With r2SCAN, we obtain for NaCuF3 [P-1] a ρ of 4.08 g/cc.
With r2SCAN+rVV10, we obtain for trigonal CdPbTl$_2$Se$_4$ [P3m1, trigonal] a net magnetic moment μ of 0.0 Bohr magnetons per atom.
With r2SCAN, we obtain for Na2NiP2 [Cmcm] a formation enthalpy of -0.5 eV per atom.
With TASK, we obtain for CaYAlO4 [C2/m] a theoretical E$_g$ of 5.2 eV.
With an optimally tuned hybrid (PBE-based), we obtain for tetragonal PbNa$_2$I$_4$ [I4/mmm, tetragonal] a tuned short-range Fock exchange fraction α of 43.7 % and a spread of the Wannier function used for tuning of 2.35 Å².
With r2SCAN, we obtain for orthorhombic CoVB$_3$ [Cmcm, orthorhombic] a rigidity modulus of 223 GPa and a modulus of elasticity in tension of 539 GPa.
Calculations on orthorhombic YbRbI$_3$ [Pnma, orthorhombic] with HSE06 yield a theoretical E$_g$ of 3.1 eV.
With HSE06, we obtain for orthorhombic CdCa$_2$Sb$_2$ [Cmc2$_1$, orthorhombic] a theoretical E$_g$ of 1.0 eV.
Calculations on tetragonal Li$_3$I$_2$Cl [I-4m2, tetragonal] with r2SCAN+rVV10 yield a net magnetic moment μ of 0.0 Bohr magnetons per atom.
Calculations on Fr2TeAt6 [Fm-3m] with HSE06 yield a theoretical min. direct gap of 1.48 eV.
With r2SCAN+U, we obtain for cubic PdMnRb$_2$F$_6$ [Fm-3m, cubic] a formation enthalpy of -2.6 eV per atom.
With r2SCAN with spin-orbit coupling, we obtain for Tl3BiSe3 [R3m] an E$_g$ (r2SCAN+SOC) of 0.77 eV.
Calculations on half-Heusler BiNiY [F-43m, cubic] with PBE yield a formation enthalpy of -0.7 eV per atom.
Calculations on AcMgTl [P63mc] with PBE yield a formation enthalpy of -0.3 eV per atom.
With r2SCAN, we obtain for defect chalcopyrite zinc thiogallate a m*$_e$ along the lightest axis of 0.25 m₀, a m*$_e$ along the heaviest axis of 0.29 m₀, an electron density-of-states effective mass of 0.25 m₀, an energy of the next band above the CBM at the same k-point, relative to the CBM of 0.75 eV, a minimum energy separation to the next conduction band for states near the CBM of 0.70 eV and a smallest principal effective mass of holes of 1.00 m₀.
Calculations on hexagonal BiIn$_2$ [P6$_3$/mmc, hexagonal] with r2SCAN yield a rigidity modulus of 6 GPa and a modulus of elasticity in tension of 17 GPa.
Calculations on orthorhombic europium carbodiimide [Pnma, orthorhombic] with r2SCAN+rVV10 yield a bulk modulus B of 58 GPa.
Calculations on orthorhombic Mn$_2$CaO$_4$ [Fdd2, orthorhombic] with a study of an altermagnet's splitting in HSE06 (with r2SCAN's k-mesh correction) (remark: from a coarse k-mesh) yield a HSE06 mean altermagnetic band splitting of 0.018 eV.
With r2SCAN+rVV10, we obtain for PaF5 [P4/n] a net magnetic moment μ of 0.0 Bohr magnetons per atom.
With PBE, we obtain for PdTa2Se6 [C2/m] an atomic volume of 26 Å^3/atom.
Calculations on monoclinic K$_2$NaNbO$_6$ [P2$_1$, monoclinic] with r2SCAN yield a formation enthalpy of -1.8 eV per atom.
With r2SCAN+U, we obtain for rhombohedral MnSr$_2$TeO$_6$ [R-3, rhombohedral] a highest magnetic moment on any atom of 4.18 Bohr magnetons, a saturation magnetisation μ_0M_s of 0.00 T and an energy advantage of parallel spin alignment over the best alternative arrangement of -30 meV per magnetic atom.
Measurements on Mo3Ga (Pm-3n) find a volume of 15.05 Å³/atom (45 K, diffraction). Calculations on A15 Mo3Ga [Pm-3n] with PBE yield an atomic volume of 15 Å^3/atom.
With r2SCAN+rVV10, we obtain for RbNa3Pt2C4 [P21/m] a net magnetic moment μ of 0.0 Bohr magnetons per atom.
Calculations on hexagonal Zn$_3$RhBa$_2$ [P6$_3$/mmc, hexagonal] with r2SCAN yield a formation enthalpy of -0.3 eV per atom.
Calculations on tetragonal Be$_4$NiCo [P4/mmm, tetragonal] with r2SCAN yield a rigidity modulus of 132 GPa and a modulus of elasticity in tension of 317 GPa.
Calculations on hexagonal Ba$_5$Sb$_3$H [P6$_3$/mcm, hexagonal] with PBE yield a ρ of 5.17 g/cc, an E$_{hull}$ (compound itself excluded from the hull) of -24 meV per atom and a cohesive energy E$_c$ of 3.19 eV per atom.
Calculations on KCu2F5 [I4/mmm] with r2SCAN yield an atomic volume of 13 Å^3/atom.
With r2SCAN+rVV10, we obtain for rhombohedral AgAsSe$_2$ [R-3m, rhombohedral] a net magnetic moment μ of 0.0 Bohr magnetons per atom.
With r2SCAN, we obtain for CsCl-type MgPd [Pm-3m] a formation enthalpy of -0.7 eV per atom.
With PBEsol+U+V (U and V by linear response), we obtain for rhombohedral Co$_4$MgLi$_3$O$_8$ [R-3m, rhombohedral] (element: Co) a largest magnetic moment on any atom calculated with PBEsol+U+V of 2.59 Bohr magnetons.
Calculations on monoclinic Ga$_4$MnO$_8$ [C2/m, monoclinic] with r2SCAN+U yield an atomic volume of 11 Å^3/atom.